Q: What does r²SCAN+D4 give for Bi$_{2}$Ge$_{3}$O$_{9}$ in P6$_{3}$/m?
A: The computed band-gap energy is 3.71 eV.

Q: What does B3LYP give for sodium bromate in #198?
A: The computed band-gap energy is 6.68 eV.
When it is measured, the optical gap is 4.85 eV (single crystal, fundamental absorption, indirect transitions, optical absorption).

Q: What does LDA give for alpha-Sr$_{3}$P$_{2}$O$_{8}$ in R-3m?
A: The computed band-gap energy is 5.80 eV.

Q: What does PBEsol-1/2 give for sulvanite (VCu$_{3}$S$_{4}$) (single point on the r2SCAN geometry)?
A: The computed band-gap energy is 1.60 eV.
Experiment gives it an optical gap of 1.3 eV (at an unstated temperature, by infrared absorption).

Task: estimate the HISS result for monoclinic CrCl$_{3}$ (using the Hubbard-U-corrected r2SCAN-rVV10 structure).
Answer: computed band-gap energy 4.70 eV
When it is measured, the optical gap is 3.1 eV (monoclinic layered, optical transmission).

Q: What does HLE17 give for BGO (Bi$_{4}$Ge$_{3}$O$_{12}$) (single point on the r2SCAN geometry)?
A: The computed band-gap energy is 4.39 eV.
When it is measured, the band gap is 4.1 eV (eulytite, 298 K, approximate).

Task: estimate the r2SCAN result for CsTa3O6(SeO3)2 in P-3m1.
Answer: computed band-gap energy 3.14 eV

Q: What does optB88-vdW give for mixed-valence perovskite CsAuBr3?
A: The computed band-gap energy is 0.31 eV.
In experiments on it, the band gap is 1.6 eV.

Task: estimate the optB86b-vdW result for Li$_{2}$B$_{4}$O$_{7}$ in I4$_{1}$cd.
Answer: computed band-gap energy 6.09 eV
As measured, Li2B4O7 (I41cd) has an optical gap of 7.3 eV (absorption edge).

Q: What does QSGW with the vertex give for sodium cadmium tin sulfide (Na$_{2}$CdSnS$_{4}$) in C2 (after r2SCAN+rVV10 structural relaxation)?
A: The computed band-gap energy is 3.78 eV.

Q: What does r²SCAN with spin-orbit coupling give for ZnSc2S4 in Fd-3m (on the r2SCAN structure)?
A: The computed band-gap energy is 0.90 eV.
In experiments on ZnSc2S4 (Fd-3m), the optical gap is 2.1 eV (at 300 K, by optical measurement).

Task: estimate the QSGW with the vertex result for thallium chloride (TlCl) in Pm-3m (after r2SCAN+rVV10 structural relaxation).
Answer: computed band-gap energy 3.91 eV
In the lab, it shows a band gap of 3.22 eV (indirect).